Computed values

triclinic C48H20Cl4 (space group P-1, #2), 4 GPa by r²SCAN+D3(BJ) → lattice constant a 3.551 Å, lattice constant b 13.52 Å, density 1.962 g/cm³, mean distance to the nearest neighbour 1.237 Å, shortest distance from H to its first shell of neighbours 1.068 Å, longest distance from H to its first shell of neighbours 1.081 Å; vs experiment: C48H20Cl4 (P-1): a = 4.074, b = 14.151, c = 14.771 Å (single crystal, 200 K, single-crystal X-ray diffraction, on the paper's own axes)
trigonal Ga3InPSb3 (space group P3m1, #156) by rSCAN → reflectance at 589 nm 38.94 %, refractive index at 589 nm 4.210, extinction coefficient at 589 nm 0.661, refractive index at 193 nm 0.984, extinction coefficient at 193 nm 2.383
monoclinic zirconium tantalum tungsten carbide ZrTaW2C4 (space group C2/m, #12) by MS2 (remark: doubtful: it includes the strain energy of another functional's geometry) → formation energy -0.30 eV/atom
LiZnInSe3 (space group Cm) by GGA-PBEsol → volume 24.6 Å³/atom
TiGeO4 (space group I-4), on the lattice of SiGeO4 by PBEsol+DMFT → largest lasting moment of a d shell in the paramagnet 0.000 μB, largest instantaneous moment of a d shell 1.210 μB
monoclinic rubidium zinc bromide RbZn2Br5 (space group C2, #5) by GGA-PBEsol (remark: without LO-TO splitting) → highest zone-center phonon frequency 253 cm-1
monoclinic magnesium zinc chloride MgZn2Cl6 (space group C2/m, #12) by r²SCAN+rVV10 → mean distance from the Zn site to its 6 nearest neighbours 2.459 Å
tetragonal strontium titanium lead oxide Sr3TiPbO7 (space group I4mm, #107) by r²SCAN → mean electron effective mass 0.51 m_e
cubic intermetallic HfFeCd4 (space group F-43m, #216) by GGA-PBEsol (remark: not the ground state; doubtful) → net magnetic moment 0.24 μB/atom
CsCl-type cesium bromide, -1.6% biaxial strain parallel to (110) by HSE → mean electron effective mass 0.31 m_e
wurtzite-derived Mg2PN3, under uniaxial strain of -1.2% in the [010] direction by r²SCAN → energy relative to the unstrained cell 1.124 meV/atom, uniaxial stress, positive in tension -2.662 GPa
tetragonal zinc gold phosphide ZnAu5P (space group P4/mmm, #123) by r²SCAN → formation energy 0.05 eV/atom
FeCo2Ga (space group Fm-3m) by r²SCAN → density of states within about 0.2 eV of the Fermi level 0.398 states/eV per atom, mean Fermi velocity 4.919 10⁵ m/s, spin polarisation near the Fermi level -7.70 %, shear modulus (Hill average) 105.0 GPa, Young's modulus (Hill average) 268.4 GPa, elastic constant C11 281.9 GPa
Ge (space group P43212) by mBJ → theoretical band gap 0.77 eV
trigonal CrRbSe2O8 (space group P-3, #147), 120° magnetic spiral by HSE → net magnetic moment 0.00 μB/atom
tetragonal sodium lithium zinc sulfide NaLiZnS2 (space group I-4m2, #119) by SCAN+rVV10 → formation energy -1.21 eV/atom
KDyO2 (space group R-3m) by GGA-PBEsol → mean Fermi velocity 0.476 10⁵ m/s, spin polarisation near the Fermi level -100 %, largest spin moment on one atom 4.810 μB
CdCN2 (space group R-3m), +3.6% shear strain between [11-20] and [0001] by LDA → theoretical smallest direct gap 2.252 eV
rhombohedral intermetallic CoCu2Al4 (space group R-3m, #166) by r²SCAN → density of states within about 0.2 eV of the Fermi level 0.407 states/eV per atom, spin polarisation near the Fermi level -25.99 %, largest spin moment on one atom 1.096 μB
monoclinic strontium tin iridium oxide Sr2SnIrO6 (space group C2/m, #12) by GGA-PBEsol → density of states within about 0.2 eV of the Fermi level 0.551 states/eV per atom, spin polarisation near the Fermi level -46.44 %, shear modulus (Hill average) 42.16 GPa, Young's modulus (Hill average) 116.5 GPa, largest spin moment on one atom 0.408 μB, Poisson's ratio (Hill average) 0.382
tetragonal intermetallic BaLaPt (space group P4/nmm, #129) by r²SCAN (remark: without LO-TO splitting) → highest zone-center phonon frequency 128 cm-1
rhombohedral Mg3Cd4S2Se5 (space group R3m, #160), -1.2% biaxial strain parallel to (11-20) by HSE → theoretical smallest direct gap 1.262 eV, energy relative to the unstrained cell 2.826 meV/atom, mean in-plane stress, positive in tension -1.673 GPa
orthorhombic intermetallic CoNiAgCu (space group Pmm2, #25) by HSE12s → density of states within about 0.2 eV of the Fermi level 0.322 states/eV per atom, spin polarisation near the Fermi level -22.46 %, largest spin moment on one atom 2.599 μB
Mg4Hg2SeTe5 (space group Cm) by r²SCAN → mean electron effective mass 0.13 m_e
zinc blende cadmium selenide (space group F-43m, #216), under uniaxial strain of +1.5% in the [111] direction by r²SCAN → mean electron effective mass 0.09 m_e; vs experiment: CdSe (F-43m): electron mass 0.119 m_e (film, doped, 10.5 nm, 4.2 K, cyclotron resonance)
rhombohedral lithium iridium gold oxide LiIr2AuO6 (space group R3, #146) by MACE-MPA-0 (machine-learned potential) → formation energy -0.75 eV/atom
tetragonal intermetallic Ti2In3 (space group P4/m, #83) by MACE-MPA-0 (machine-learned potential) → shear modulus (Hill average) 42.72 GPa, Young's modulus (Hill average) 110.2 GPa, elastic constant C11 135.2 GPa, elastic constant C12 56.07 GPa, elastic constant C13 69.62 GPa, elastic constant C33 128.9 GPa
rhombohedral intermetallic Zr4Ir2Co (space group R-3m, #166), 4 GPa by PBEsol+DMFT → largest lasting moment of a d shell in the paramagnet 0.704 μB, largest instantaneous moment of a d shell 1.565 μB, mass enhancement of the quasiparticles 1.546
rhombohedral Zn6MgSe5Te2 (space group R3m, #160), +1.6% biaxial strain parallel to (0001) by r²SCAN → mean electron effective mass 0.13 m_e
scheelite-type samarium(III) arsenate, +1.6% biaxial (001) strain at constant perpendicular cell length by GGA-PBEsol → mean distance to the nearest neighbour 1.837 Å, shortest distance from O to its first shell of neighbours 1.717 Å, longest distance from O to its first shell of neighbours 1.717 Å
Li2SnF6 (space group P321) by GGA-PBEsol → theoretical band gap 5.40 eV
trigonal Bi4Sb2Se3 (space group P-3m1, #164) by HSE12 → theoretical smallest direct gap 0.995 eV